Calculated properties

MnB4 (manganese tetraboride) in Immm, #71, ferromagnetic (110) planes stacked antiferromagnetically by GGA-PBEsol => V/N 7 Å^3/atom [experiment: MnB4 (C2/m): volume = 7.33 Å³/atom (diffraction)]